Computed values

Within r²SCAN, AlBeHf11Ti35 in Pm, monoclinic is found to have a net magnetic moment μ of 0.0 μB/atom.

CrO8SiTe in P-1, triclinic was studied in r2SCAN+rVV10, where its net magnetic moment μ equals 0.0 μB/atom.

dysprosium orthogallate in Fddd, orthorhombic was studied in r²SCAN (remark: 4f moments left out), where its net magnetic moment μ equals 0.0 μB/atom.

O6TiZr2 in P42/mnm, tetragonal was studied in HSE, where its net magnetic moment μ equals 0.0 μB/atom.

Within r²SCAN, Cr4S7TeZn in R3m, rhombohedral is found to have a net magnetic moment μ of 0.8 μB/atom.

Ag7ZnGa7RhTe4S12 in P1 was studied in r²SCAN (remark: the magnetic order is undecided), where its net magnetic moment μ equals 0.0 μB/atom.

Co2Au4Al2Si in I4/mmm was studied in r²SCAN (remark: the magnetic order is undecided), where its net magnetic moment μ equals 0.1 μB/atom.

Within r²SCAN, Ge2MnZr2 in P4/mbm, tetragonal (remark: the magnetic order is undecided) is found to have a net magnetic moment μ of 0.6 μB/atom.

Ru3Si3Y2 in Pmmn, orthorhombic was studied in r²SCAN, where its net magnetic moment μ equals 0.0 μB/atom.

InNaTe2 in I4/mcm, tetragonal was studied in HSE, where its net magnetic moment μ equals 0.0 μB/atom.

sodium orthoniobate in P2/c, monoclinic was studied in HSEsol, where its net magnetic moment μ equals 0.0 μB/atom.

Within r²SCAN, Ti2Pd2Pt in Cmcm is found to have a net magnetic moment μ of 0.0 μB/atom.

ordered ZnIn0.5Al1.5Se4 in P-4, tetragonal was studied in r2SCAN+rVV10, where its net magnetic moment μ equals 0.0 μB/atom.

Within r²SCAN, iron palladium in P4/nmm, tetragonal is found to have a net magnetic moment μ of 1.7 μB/atom. Experimentally, FePd (alloy, Fm-3m) has a saturation moment per atom of 1.685 μB (magnetic induction).

Nb3WOs in R-3m was studied in r²SCAN, where its net magnetic moment μ equals 0.0 μB/atom.

HfV26 in Im-3m was studied in r²SCAN, where its net magnetic moment μ equals 0.0 μB/atom.